LiRuPdIn (F-43m) / r²SCAN / lowest optical phonon at the zone centre (negative if imaginary) 150.2 cm⁻¹
orthorhombic HfCd2O4 (No. 65) / DD-RSH-CAM / calculated band gap 3.88 eV
In6PAs3Sb2 (P3m1) / PET-OMat-S (machine-learned potential) (remark: without LO-TO splitting) / top optical phonon 283 cm⁻¹
rhombohedral AuPd2La (No. 166) / GGA-PBEsol / energy of formation -0.66 eV per atom
ScRh2NiB (P4/mmm), -1.5% biaxial strain in the (110) plane / MACE-MPA-0 (machine-learned potential) / volume 13.1 Å³ per atom
tetragonal PbRa2BaF8 (No. 123) / PBE0-1/3+SOC / volume 20.0 Å³ per atom
orthorhombic Co2TaTiSi2 (No. 38) / HISS+SOC / volume 12.7 Å³ per atom
rhombohedral ScAsO3 (No. 160) / TM / volume 14.5 Å³ per atom
trigonal Mg2SrAsP (No. 156), superlattice period 1 + 1 / r²SCAN / mean lattice thermal conductivity at 300 K 6.829 W/(m K) / lattice thermal conductivity across the c axis at 300 K 7.468 W/(m K) / lattice thermal conductivity along the c axis at 300 K 5.549 W/(m K) / mean lattice thermal conductivity at 300 K with a single isotope of each element 6.925 W/(m K)
tetragonal NiAuCo (No. 107) / EAM (force field) / lowest optical phonon at the zone centre (negative if imaginary) 122.7 cm⁻¹
monoclinic TiZr2S3H3Br3 (No. 8) / HSE06+D3(BJ) (remark: without LO-TO splitting) / top optical phonon 1406 cm⁻¹
Sr2ThLi2S5 (C2/m) / GGA-PBEsol / elastic Debye temperature 305.1 K
In2Ga4P3Bi3 (P3m1) / r²SCAN / density of states within about 0.4 eV of the Fermi level 0.121 states/eV per atom
NaCdPO4 (I-4) / WC / calculated band gap 3.20 eV
trigonal Al2GaIn3P6 (No. 156) / r²SCAN / energy of formation -0.48 eV per atom
monoclinic Al6AgCuNb4 (No. 12) / DFT-LDA / density of states within about 0.4 eV of the Fermi level 0.468 states/eV per atom
orthorhombic Al2Ga2InP5 (No. 44) / PET-MAD-S 1.6 (machine-learned potential) / volume 21.4 Å³ per atom
ZnGeSe3 (R-3) / HSE / volume 24.1 Å³ per atom
orthorhombic NbC (No. 63) / GGA-PBEsol (remark: without LO-TO splitting) / top optical phonon 593 cm⁻¹
ScWF6 (Fm-3m) / GGA-PBEsol / lowest optical phonon at the zone centre (negative if imaginary) 64.05 cm⁻¹
monoclinic HgMg3Te4 (No. 6) / r2SCAN+rVV10 / calculated band gap 1.51 eV
trigonal Mg2SiO4 (No. 164), (0001)-plane biaxial strain: +1.5% / GGA-PBEsol / volume 10.7 Å³ per atom [experiment: unstrained Mg2SiO4 (Pnma): volume = 10.33 Å³/atom (298 K, diffraction)]
trigonal LiScSe2 (No. 164) / HSE / calculated smallest direct gap 2.980 eV
tetragonal Al2AuAgSe4 (No. 82) / optB88-vdW / volume 25.6 Å³ per atom
trigonal Cu3Ca2 (No. 164) / r2SCAN+SOC / volume 23.7 Å³ per atom
Pb4SnSTe4 (R3m) / r²SCAN / mean electron mass 0.16 electron masses
Na2ZnSiTe4 (I-4) / PET-OMAD-S (machine-learned potential) / energy of formation -0.45 eV per atom
Mg2HgZnS4 (P3m1), at 2 GPa / DFT-LDA / volume 21.4 Å³ per atom
Ta3Nb2W (Cmmm) / HSE / energy of formation -0.03 eV per atom
antiperovskite HgMn3N / HSE (remark: not the ground state) / energy of formation -0.26 eV per atom
wolframite-type WMgO4, (001)-plane biaxial strain: -0.8% / r²SCAN / volume 10.8 Å³ per atom [experiment: unstrained WMgO4 (P2/c): volume = 10.98 Å³/atom (diffraction)]
cubic Rb2CsAs (No. 225), lattice fixed to that of CsK2As / HSE / calculated smallest direct gap 1.883 eV